Simulation summary

Crystal, Space group, System, Theory, Remark, Highest zone-center phonon [cm-1], lab value
Mg2AgInSe4, "I-42m, no. 121", -, hybrid DFT (HSE06), without LO-TO splitting, 277, -
RbBa2O6At, "R-3, no. 148", -, PET-MAD-S 1.6 (machine-learned potential), without LO-TO splitting, 633, -
Na2Bi2O2SSe, "P4mm, no. 99", +1.5% uniaxial deformation along [001], DFT (PBEsol), without LO-TO splitting, 436, -
r-BN, R3m, at 1.5 GPa, DFT (LDA), without LO-TO splitting, 1424, "BN (rhombohedral, ABC stacking, R3m) at ambient pressure: highest zone-centre phonon = 1366 cm⁻¹ (powder, Raman spectroscopy)"
Na2CsNbO4, "I-42m, no. 121", -, GAM, without LO-TO splitting, 768, -
TaNbCr4, "F-43m, no. 216", -, MACE-MPA-0 (machine-learned potential), without LO-TO splitting, 292, -
ScSeF, C2/m, "+2.25% biaxial strain in the (001) plane, other dimensions held", MACE-MPA-0+D3(BJ) (machine-learned potential), without LO-TO splitting, 330, -
Cu2ZnTiS4, "I-42m, no. 121", -, PET-MAD-S 1.6 (machine-learned potential), without LO-TO splitting, 392, -